First-principles data

PBEsol predicts that ordered Hf0.5Ti0.5GeSi (No. 5) has a V/N of 16 Å³/atom.
PBEsol gives Pb2CGe (No. 8) (under biaxial strain of -2% in the (100) plane) (remark: doubtful) an electronic density of states near the Fermi level (within about 0.4 eV) of 0.327 states/eV per atom and a strain energy E_s of 5.092 meV atom⁻¹.
SevenNet-l3i5 (machine-learned potential) gives NbLiO2S (No. 9) a V/N of 14 Å³/atom.
PBE+D3(BJ) predicts that RbOH (No. 11) (remark: doubtful) has a min. optical phonon freq. at Γ (imag. as negative) of -286.8 1/cm.
GLLB-SC gives ordered AlP0.5As0.25Sb0.25 (No. 25) (external pressure of 6 GPa) a m_e* of 0.27 m_0.
PBEsol predicts that NiCoFe (No. 107) has a unit-cell parameter a of 2.453 Å, a length of lattice vector c of 10.62 Å, a volumetric mass density of 9.012 g/cm^3 and an average distance from each atom to its closest neighbor of 2.449 Å.
HSE06@PBE predicts that a 2D sheet of BiSrSe2F (cell parameters taken from SrBiS2F) has an EA of 4.1 eV.
PBEsol gives InGaSbAs (Cm) an E_form of -0.1 eV atom⁻¹.
LDA gives HfPbBa2O6 (No. 123) a computed band gap of 0.5 eV.
PBE predicts that L12 Ag3Au (No. 221) has an elastic stiffness coefficient c44 of 41.15 GPa, a Poisson's ratio (Voigt–Reuss–Hill average) of 0.374, a longitudinal sound velocity v_l (polycrystalline) of 3.396 km/s, a transverse acoustic velocity v_T in polycrystalline form of 1.523 km/s and a Debye temperature derived from elastic moduli of 195.9 K.
PBEsol predicts that Ag2BaO2 (No. 164) has a volumetric mass density of 7.572 g/cm^3, an average distance from each atom to its closest neighbor of 2.496 Å, a unit-cell parameter a of 3.906 Å, a length of lattice vector c of 6.391 Å and a mean bond length between the O site and its 4 nearest neighbours of 2.459 Å.
r²SCAN predicts that ZnSiP2 (No. 40) has an E_form of -0.3 eV atom⁻¹. Experiment gives ZnSiP2 (I-42d) a formation enthalpy of -123.9 kJ/mol.
vdW-DF-cx predicts that Rh2P (No. 225) has a V/N of 14 Å³/atom. Measurements on it find a volume of 13.90 Å³/atom (diffraction).
PET-OMat-S (machine-learned potential) predicts that Ge2SiN4 (No. 9) (under biaxial strain of -0.5% in the (001) plane) has a strain energy E_s of 0.744 meV atom⁻¹ and an average in-plane normal stress (+ tensile, − compressive) of -2.198 GPa.
r²SCAN predicts that MnTi2Ag6F18 (No. 164) has a maximum site-projected spin moment of 2.870 μ_B.
PBE gives CeNO4 (No. 63) (+1.5% axial strain in the [100] direction) (remark: doubtful) an electronic density of states near the Fermi level (within about 0.4 eV) of 0.768 states/eV per atom and a spin polarisation near the Fermi level of 83.48 %.
PBEsol predicts that NbAlBa2O6 (No. 225) has a min. optical phonon freq. at Γ (imag. as negative) of 136.1 1/cm.
PBEsol predicts that Ge5Si7 (No. 8) (under biaxial strain of -0.5% in the (001) plane) has a longest Ge–X distance (X = first-shell neighbor) of 2.454 Å.
PBE gives ordered In0.5Al0.5As0.875Sb0.125 (No. 6) (under biaxial strain of +0.5% in the (001) plane) a unit-cell parameter a of 8.547 Å, a unit-cell edge length b of 4.278 Å, a length of lattice vector c of 11.94 Å, a volumetric mass density of 4.614 g/cm^3, an average distance from each atom to its closest neighbor of 2.551 Å and a shortest center-to-vertex distance in the In coordination polyhedron of 2.645 Å.
MACE-MPA-0 (machine-learned potential) predicts that Re2RuPtSi2 (Pmn21) (+1.6% biaxial strain in the (010) plane, other dimensions held) has a strain energy E_s of 14.24 meV atom⁻¹ and an average in-plane normal stress (+ tensile, − compressive) of 9.708 GPa.
HSE06@PBE gives MgZnAl4O8 (F-43m) (+0.75% biaxial strain in the (111) plane) a computed band gap of 6.2 eV.
PBEsol gives ordered Hf0.4Ti0.6N (No. 71) (under biaxial strain of -0.8% in the (001) plane) an electronic density of states near the Fermi level (within about 0.2 eV) of 0.357 states/eV per atom, a strain energy E_s of 2.344 meV atom⁻¹ and an average in-plane normal stress (+ tensile, − compressive) of -4.747 GPa.
PET-MAD-S 1.6 (machine-learned potential) predicts that ordered Ta0.4Nb0.6N (No. 187) has an elastic stiffness coefficient c44 of 210.6 GPa.
PBE predicts that CrTa3C2 (No. 194) has a V/N of 13 Å³/atom.
HSEsol gives Bi2Se3 (No. 62) (ε_biax = -4.5% in the (010) plane, all other strains zero) a computed minimum direct band gap of 1.071 eV. In experiments on unstrained Bi2Se3 (rhombohedral, R-3m), the band gap is 0.3 eV (single crystal).
r²SCAN predicts that ScAsO4 (No. 88) has a m_e* of 0.84 m_0.
PBE predicts that zinc-blende CdTe (under biaxial strain of -2.4% in the (001) plane) has a V/N of 36 Å³/atom. Experiment gives unstrained CdTe (F-43m) a volume of 34.01 Å³/atom (diffraction).
PBE predicts that PtCs2C2 (No. 164) (+3% axial strain in the [0001] direction) has a V/N of 31 Å³/atom. Experimentally, unstrained PtCs2C2 (P-3m1) has a volume of 28.71 Å³/atom (diffraction).
PBEsol predicts that NbSiC2 (No. 186) has an electronic density of states near the Fermi level (within about 0.2 eV) of 0.436 states/eV per atom.
PBE predicts that a 2D sheet of VHf3S8 has a work function Φ of 5.9 eV.
PBEsol gives Zn6SeTe5 (No. 156) (-2% axial strain in the [1-100] direction) a computed band gap of 0.6 eV.
PBEsol gives NaAuSe (P63/mmc) a min. optical phonon freq. at Γ (imag. as negative) of 28.85 1/cm.